| compound | symmetry | case | functional | remark | work function [eV] | measured |
|---|---|---|---|---|---|---|
| SiGeC2 | P4/mmm | (1 1 0) slab, 8.5-Å-thick slab | PBE | - | 4.48 | - |
| double perovskite Ba2LiOsO6 | - | (1 1 0) slab, 11.4-Å-thick slab | PBEsol | - | 4.19 | - |
| Ni2PAs | C2/m | (0 1 0) slab, 8.7-Å-thick slab | r2SCAN | - | 4.91 | - |
| strontium iron arsenide SrFe2As2 | I4/mmm | (1 0 1) slab, 7.4-Å-thick slab | PW91 | doubtful | 3.42 | - |
| hafnium phosphide HfP | Fm-3m | (0 0 1) slab, 7.9-Å-thick slab | LDA | - | 3.89 | - |
| molybdenum cobalt boride MoCo2B4 | Immm | (0 0 1) slab, 6.2-Å-thick slab | r2SCAN | - | 5.10 | - |
| palladium nickel silicide PdNiSi2 | P2_1/m | (0 1 0) slab, 8.4-Å-thick slab | LDA | - | 4.99 | - |
| LuN | - | (001) film, about 10 Å thick, with La for the outermost Lu | PBEsol | doubtful | 1.04 | - |
| TaTiRu2 | - | (110) film, about 9 Å thick | PBE | - | 4.56 | - |
| L12 PtNi3 | Pm-3m | (1 1 1) slab, 4.2-Å-thick slab | PBE | - | 5.18 | - |
| L10 NiFe | - | (1 1 0) slab, 8.7-Å-thick slab | PBEsol | - | 4.72 | - |
| strontium palladium arsenide SrPd2As2 | I4/mmm | (1 0 0) slab, 6.5-Å-thick slab | r2SCAN | - | 3.85 | - |
| orthorhombic PdSe2 | - | (1 0 0) slab, 9.5-Å-thick slab | PBEsol | - | 5.01 | PdSe2 (puckered pentagonal layered, Pbca): work function = 4.88 eV (film, 20 layers, Kelvin probe force microscopy) |
| Heusler Co2MnSi | - | (1 1 0) slab, 5.8-Å-thick slab | PBE | - | 4.57 | - |
| Al-Cu compound AlCu | R-3m | (10-10) slab, 6.4-Å-thick slab | PBEsol | - | 4.35 | - |
| Cu2As | P4/nmm | (100) surface, 3.7 Å film | PBE | - | 4.87 | - |